Simulation summary

MoCrSb4 (P2/m), -1% equibiaxial strain in (001); DFT-PBEsol; volume: 22 Å³/atom
SnCd2Se3 (I4/mmm), +2.4% biaxial strain in the (100) plane; DFT-PBE; volume: 26 Å³/atom
ErNiPb (Pnma); DFT-PBE; volume: 21 Å³/atom
GeSi11 (P-4m2), +2.4% equibiaxial strain in (001); PET-OMat-S (machine-learned potential); volume: 21 Å³/atom
Y2O3 (Pbcn); PET-MAD-S 1.6+D3(BJ) (machine-learned potential); volume: 14 Å³/atom [experiment: Y2O3 (Ia-3): volume 15.07 Å³/atom (298 K, diffraction)]
Ge11Si (Cm), -0.5% equibiaxial strain in (010); DFT-PBEsol; volume: 23 Å³/atom
ordered GaTe0.25Se0.25S0.5 (Fmm2); DFT-r2SCAN; volume: 25 Å³/atom
Co3NiSi8 (R-3m), -2% equibiaxial strain in (0001); DFT (LDA); volume: 12 Å³/atom
Al2S2Se (P-3m1); rev-vdW-DF2; volume: 22 Å³/atom
wurtzite AlP (P63mc), -1% equibiaxial strain in (0001); DFT-PBE; volume: 21 Å³/atom
GaInO3 (P63/mmc); DFT (LDA); volume: 11 Å³/atom [experiment: volume 11.42 Å³/atom (diffraction)]
FeSi-type RuSi; DFT-r2SCAN; volume: 13 Å³/atom
ordered NbS0.5Se1.5 (P3m1); GFN1-xTB (tight binding); volume: 17 Å³/atom
HfTiTaN3 (P-3m1), -1.5% equibiaxial strain in (0001); CHGNet 0.3.0 (machine-learned potential); volume: 11 Å³/atom
Pt2InP (Pmn21), ε_[001] = -1%, uniaxial; DFT-PBEsol; volume: 17 Å³/atom
Fe2PtNi (Pmmm); EAM (force field); volume: 12 Å³/atom